Simulation summary

formula  symmetry  system  method  remark  result  experiment
Na₅NiSO₂  P4/mmm  +2% biaxial strain parallel to (100)  DFT (PBEsol)  -  c-axis lattice parameter 8.153 Å; mass density 2.307 g/cm³; nearest-neighbor distance averaged over all atoms 2.207 Å; minimum first-shell coordination distance d_min of S 3.028 Å; longest S bond length in the first coordination shell 3.240 Å; (100) out-of-plane strain -0.835 %  unstrained Na5NiSO2 (P4/mmm): a = 4.582, c = 8.141 Å (diffraction)
Sr2AlNbO6  P4/mmm  -3% biaxial strain in the (100) plane  DFT (r2SCAN)  -  c-axis lattice parameter 7.558 Å; mass density 5.630 g/cm³; nearest-neighbor distance averaged over all atoms 2.036 Å; minimum first-shell coordination distance d_min of O 1.862 Å; longest O bond length in the first coordination shell 2.002 Å; (100) out-of-plane strain 1.856 %  -
tetragonal spinel LiZnNbO₄  -  -0.5% biaxial strain parallel to (100)  DFT (PBEsol)  -  c-axis lattice parameter 8.306 Å; mass density 4.991 g/cm³; nearest-neighbor distance averaged over all atoms 1.928 Å; minimum first-shell coordination distance d_min of Zn 1.950 Å; longest Zn bond length in the first coordination shell 1.967 Å; (100) out-of-plane strain 0.401 %  unstrained LiZnNbO4 (tetragonally distorted spinel, P4122): c = 8.427 Å
ZrSiC₂  P3m1  -  DFT (PBEsol)  doubtful  c-axis lattice parameter 22.13 Å  -
ordered Na₀.₅Li₀.₅NbO₃  R3  +1% biaxial strain parallel to (101̄0)  DFT (PBE)  -  c-axis lattice parameter 14.14 Å; mass density 4.342 g/cm³; nearest-neighbor distance averaged over all atoms 1.954 Å; minimum first-shell coordination distance d_min of Li 2.149 Å; longest Li bond length in the first coordination shell 2.377 Å; (101̄0) out-of-plane strain -0.605 %  -
MoReS2Se2  P-6m2  -0.75% uniaxial strain along [11-20]  PBE+D3(BJ)  -  c-axis lattice parameter 12.56 Å; mass density 7.812 g/cm³; nearest-neighbor distance averaged over all atoms 2.466 Å; minimum first-shell coordination distance d_min of Mo 2.399 Å; longest Mo bond length in the first coordination shell 2.404 Å; ⟨ε_⊥⟩ 0.158 %  -
ordered Ge₀.₇₅Si₀.₂₅O₂  R3̄  -3% biaxial strain parallel to (101̄0)  DFT (r2SCAN)  -  c-axis lattice parameter 7.904 Å; mass density 6.501 g/cm³; nearest-neighbor distance averaged over all atoms 1.820 Å; minimum first-shell coordination distance d_min of Ge 1.848 Å; longest Ge bond length in the first coordination shell 1.954 Å; (101̄0) out-of-plane strain 1.891 %  -
ordered Al₀.₅In₀.₅GaO₃  P3̄m1  -0.75% biaxial strain parallel to (101̄0)  DFT (PBE)  -  c-axis lattice parameter 12.01 Å; mass density 5.721 g/cm³; nearest-neighbor distance averaged over all atoms 1.974 Å; minimum first-shell coordination distance d_min of Ga 1.873 Å; longest Ga bond length in the first coordination shell 2.006 Å; (101̄0) out-of-plane strain 0.822 %  -
NbNi₉Al₂  P4/mmm  uniaxial strain ∥ [100]: +1.5%  DFT (PBEsol)  -  c-axis lattice parameter 10.49 Å; mass density 8.298 g/cm³; nearest-neighbor distance averaged over all atoms 2.482 Å; minimum first-shell coordination distance d_min of Nb 2.528 Å; longest Nb bond length in the first coordination shell 2.550 Å; ⟨ε_⊥⟩ -0.515 %  -
Nd₂CuO₄  I4/mmm  uniaxial strain ∥ [100]: +3%  DFT (PBEsol)  -  c-axis lattice parameter 11.71 Å; mass density 7.663 g/cm³; nearest-neighbor distance averaged over all atoms 2.141 Å; minimum first-shell coordination distance d_min of Nd 2.286 Å; longest Nd bond length in the first coordination shell 2.327 Å; ⟨ε_⊥⟩ -0.937 %  unstrained Nd2CuO4 (I4/mmm): a = 3.943, c = 12.155 Å (X-ray powder diffraction); unstrained Nd2CuO4 (tetragonal, I4/mmm): density = 7.3 g/cm³
CsSi  I4₁/acd  +0.75% biaxial strain parallel to (100)  DFT (PBEsol)  -  c-axis lattice parameter 18.35 Å; mass density 3.715 g/cm³; nearest-neighbor distance averaged over all atoms 3.060 Å; minimum first-shell coordination distance d_min of Si 2.426 Å; longest Si bond length in the first coordination shell 2.435 Å; (100) out-of-plane strain -0.630 %  -
rutile-type ZrO₂  P4₂/mnm  +2.4% biaxial strain parallel to (100)  DFT (PBE)  -  c-axis lattice parameter 3.345 Å; mass density 5.125 g/cm³; nearest-neighbor distance averaged over all atoms 2.122 Å; minimum first-shell coordination distance d_min of O 2.122 Å; longest O bond length in the first coordination shell 2.140 Å; (100) out-of-plane strain -3.016 %  unstrained ZrO2 (α, P21/c): density = 5.68 g/cm³